Calculated properties

| Compound | Symmetry | System | Method | Remark | Result | experiment |
|---|---|---|---|---|---|---|
| trigonal Bi2 Sb1 Se5 | No. 164 | - | r²SCAN+rVV10 | - | magnetic moment 0.00 μB/atom | - |
| monoclinic N5 W3 | No. 5 | - | r²SCAN | - | density 9.38 g/cm³; energy above competing phases 193 meV/atom; cohesive energy 6.32 eV/atom | W0.6N (alloy, δ_H^IV, P63): density = 10.63 g/cm³ (film, X-ray density from approximate composition) |
| orthorhombic Ge3 N4 | No. 63 | - | HSE | - | calculated band gap 0.65 eV | - |
| cubic Mo3 W1 | No. 225 | - | r²SCAN | - | density 12.47 g/cm³; energy above competing phases 1 meV/atom; cohesive energy 6.22 eV/atom; states at Fermi level 0.53 per eV per atom | - |
| orthorhombic La1 O12 Ti7 | No. 29 | - | r²SCAN+U | - | formation energy -3.17 eV/atom | - |
| trigonal Mo4 Nb2 W3 (11-22) surface | No. 164 | - | r²SCAN | - | surface energy 3.53 J/m2 | - |
| CaMnTi2O6 | P42mc | - | r²SCAN+U | - | largest atomic moment 4.21 μB; magnetisation 0.00 T; lead of parallel spins over the best other order -5 meV per magnetic atom | - |
| monoclinic C2 Mn1 N2 S2 | No. 12 | - | r²SCAN+rVV10 | - | largest atomic moment 3.93 μB; magnetisation 0.00 T; lead of parallel spins over the best other order -52 meV per magnetic atom | ordered moment = 4.02 μB (for Mn, 1.5 K, neutron powder diffraction) |
| monoclinic Mg1 O8 W3 | No. 10 | - | r²SCAN+U | the magnetic order is undecided | magnetic moment 0.33 μB/atom | - |
| trigonal Ag2 Al1 In1 O4 | No. 143 | - | r²SCAN | - | formation energy -1.67 eV/atom | - |
| SiS | Cmcm | - | r²SCAN+rVV10 | - | magnetic moment 0.00 μB/atom | - |
| hexagonal Fe3 Lu1 Sc1 V1 | No. 186 | double counting: fixed, bands: pbesol, kelvin: 600 | PBEsol+DMFT at 600 K with a fixed double counting, paramagnetic | - | paramagnet's gap by DMFT 0.0 eV; mass enhancement by DMFT 2.00; electronic heat capacity coefficient γ by DMFT, per formula unit 61.4 mJ/(mol K²); paramagnet's largest lasting local moment along one axis by DMFT 0.86 μB; largest instantaneous local moment along one axis by DMFT 2.02 μB | - |
| tetragonal H4 La1 Y1 | No. 123 | - | r²SCAN | - | volume 13.4 Å³/atom | - |
| monoclinic Ag3 Cu4 O8 | No. 12 | - | r²SCAN | - | magnetic moment 0.00 μB/atom | - |
| tetragonal Re3 W1 (212) surface | No. 131 | - | r²SCAN | - | work function 4.65 eV | - |
| monoclinic Fe6 S11 Zn2 | No. 5 | - | r²SCAN | - | largest atomic moment 3.43 μB; magnetisation 0.00 T; lead of parallel spins over the best other order -530 meV per magnetic atom | - |